DFT results

When CoLu2Si3 (P6/mmm) is calculated with r2SCAN, the enthalpy of formation is -0.72 eV/atom.

When HoOs2Si2 (I4/mmm) is calculated with PBE, the enthalpy of formation is -0.70 eV/atom.

We ran r2SCAN on Ba3Er4O9 (R3) and found that its average volume per atom is 16.5 Å3/atom. In experiments on it, the volume is 16.76 Å³/atom (diffraction).

We ran r2SCAN on GeLiP (P63mc) and found that its average volume per atom is 18.8 Å3/atom.

We ran rev-vdW-DF2 on BrTe2 (I4/mmm) and found that its enthalpy of formation is 0.02 eV/atom. When BrTe2 (phase not stated) is measured, the formation enthalpy is -48.2 kJ/mol (298 K, e.m.f. of galvanic cells).

We ran PBE on rutile IrO2 and found that its volumetric mass density is 11.42 g/cm³, its energy relative to competing phases is -362 meV per atom, its atomisation energy per atom is 5.32 eV/atom and its DOS at the Fermi level is 0.50 per eV per atom. Measurements on it find a density of 11.7 g/cm³ (tetragonal, 298 K) and a cohesive energy of 4.6736 eV per atom (tetragonal, 0 K).

When CoCs2O3 (C2/m) is calculated with r2SCAN+rVV10, the calculated energy band gap is 1.31 eV.

We ran a study of an altermagnet's splitting in HSE06 (with r2SCAN+rVV10's k-mesh correction) on K4TiMn2As4 (I-42m) (remark: from a coarse k-mesh) and found that its mean altermagnetic spin-splitting energy calculated with the HSE06 hybrid functional is 0.426 eV.

We ran PBE on Fe2TeO6 (P42/mnm) and found that its average volume per atom is 11.1 Å3/atom. Measurements on it find a volume of 10.71 Å³/atom (diffraction).

When Au2CsLiS2 (Cmme) is calculated with PBEsol, the net spin moment is 0.00 μ_B/atom.

We ran PBE on B4Re5W2 (R-3m) and found that its net spin moment is 0.00 μ_B/atom.

When N2O3 (P21/m) is calculated with r2SCAN+D4, the average volume per atom is 14.6 Å3/atom. As measured, N2O3 (P212121) has a volume of 14.18 Å³/atom (diffraction).